DFT results

With r2SCAN+rVV10, we obtain for CaThIr (P21/m) an average volume per atom of 29 Å^3/atom.
With r2SCAN meta-GGA, we obtain for LaNiGe (Pnma) an average volume per atom of 19 Å^3/atom.
With r2SCAN meta-GGA, we obtain for BaLa2Se4 (I-42d) an average volume per atom of 29 Å^3/atom.
With r2SCAN+D4, we obtain for Ge(SO4)2 (P-3) an average volume per atom of 12 Å^3/atom.
With DFT (PBEsol), we obtain for BaPr4Ni5 (Cmcm) an average volume per atom of 24 Å^3/atom.
With DFT (PBE), we obtain for CoNiGa2Ge (P3m1) an average volume per atom of 14 Å^3/atom.
With r2SCAN meta-GGA, we obtain for MgTiN2 (R-3m) an average volume per atom of 10 Å^3/atom.
Calculations on WAs2 (C2/m) with r2SCAN meta-GGA yield an average volume per atom of 17 Å^3/atom.
With r2SCAN meta-GGA, we obtain for KLiCdO2 (C2/m) an average volume per atom of 15 Å^3/atom.
With r2SCAN+rVV10, we obtain for InGaS3 (P-3m1) an average volume per atom of 22 Å^3/atom.
Calculations on Li2CdCl4 (Cmmm) with r2SCAN meta-GGA yield an average volume per atom of 21 Å^3/atom.
Calculations on Ca5S3Cl4 (C2/m) with r2SCAN meta-GGA yield an average volume per atom of 27 Å^3/atom.
Calculations on AsPSe3 (P21/c) with r2SCAN+rVV10 yield an average volume per atom of 26 Å^3/atom.
In experiments on Ba2LuCu3O6 (P4/mmm), the volume is 14.55 Å³/atom (diffraction). Calculations on Ba2LuCu3O6 (P4/mmm) with r2SCAN meta-GGA yield an average volume per atom of 15 Å^3/atom.
Calculations on DyOs2SiC (Cmcm) with r2SCAN meta-GGA yield an average volume per atom of 15 Å^3/atom.
With HSE06+D3, we obtain for ThZnPN (P3m1) an average volume per atom of 18 Å^3/atom.
With r2SCAN meta-GGA, we obtain for ZrNiSb (Pnma) an average volume per atom of 18 Å^3/atom.
Calculations on Cs2CaTe2 (P-3m1) with r2SCAN+rVV10 yield an average volume per atom of 44 Å^3/atom.
Calculations on CsLaCdSe3 (Cmcm) with r2SCAN+rVV10 yield an average volume per atom of 33 Å^3/atom.
With DFT (PBE), we obtain for V9Pt (P4/m) an average volume per atom of 14 Å^3/atom.
With r2SCAN meta-GGA, we obtain for Pb2CdF6 (Immm) an average volume per atom of 16 Å^3/atom.
With r2SCAN+rVV10, we obtain for SrAlH4I (P-1) an average volume per atom of 20 Å^3/atom.
In the lab, GaCl2 (Pnna) shows a volume of 27.92 Å³/atom (diffraction). Calculations on gallium dichloride (Pnna) with r2SCAN+rVV10 yield an average volume per atom of 26 Å^3/atom.
With optB86b-vdW, we obtain for BiSbBr6 (P312) an average volume per atom of 34 Å^3/atom.